Computed values

Task: estimate the DFT-LDA result for La4PAsSb2 [P2/m].
Answer: DOS within ~0.2 eV of E_F 0.157 states/eV per atom

Experimentally, VGa (phase not stated) has a band gap of 0 eV (a metal, no gap).
Q: What does HSE give for VGa [Cmcm]?
A: The calculated electronic band gap is 0.00 eV.

Task: estimate the GGA-PBEsol result for HfGaSi [Imma].
Answer: calculated electronic band gap 0.00 eV

Q: What does optPBE-vdW give for ScIn [P4/mmm]?
A: The calculated electronic band gap is 0.00 eV.

Task: estimate the rVV10 result for HfPtSe3Te [P3m1] (+0.75% biaxial strain in the (0001) plane) (remark: without LO-TO splitting).
Answer: ω_max(Γ) 198 cm-1

Task: estimate the MACE-MPA-0 (machine-learned potential) result for Ru3CuAl2 [P4/mmm].
Answer: min. optical phonon freq. at Γ (imag. as negative) 114.7 cm-1

Q: What does GGA-PBEsol give for ordered Ga0.5Al0.5N [Pmm2]?
A: The volume per atom is 10.9 Å³ per atom.

Q: What does HSE give for Mg2AuGaSe4 [I-42m] (under 2 GPa pressure)?
A: The cell parameter a is 5.906 Å, the unit-cell parameter c is 11.29 Å, the mass per unit volume is 5.323 g/cm3, the mean distance to the closest neighbouring atom is 2.460 Å, the d_min(Mg–first shell) is 2.539 Å and the maximum distance from Mg to its first-shell neighbors is 2.539 Å.

Q: What does BEEF-vdW give for GaSb [R-3m] ([0001] axis strained uniaxially by -1%)?
A: The volume per atom is 30.8 Å³ per atom.

Task: estimate the GGA-PBEsol result for BaSrGa2Si2 [Pmm2].
Answer: volume per atom 24.6 Å³ per atom

Task: estimate the r²SCAN result for ScSnO2 [C2/m].
Answer: cell parameter a 5.552 Å, lattice constant b 3.203 Å, unit-cell parameter c 6.935 Å, mass per unit volume 5.467 g/cm3, mean distance to the closest neighbouring atom 2.168 Å and avg. distance from Sc to its 6 NNs 2.126 Å

Measurements on unstrained CaO (Fm-3m) find a volume of 13.97 Å³/atom (293 K, diffraction).
Q: What does PBEsol0 give for CaO (under biaxial strain of -2% in the (110) plane)?
A: The volume per atom is 13.1 Å³ per atom.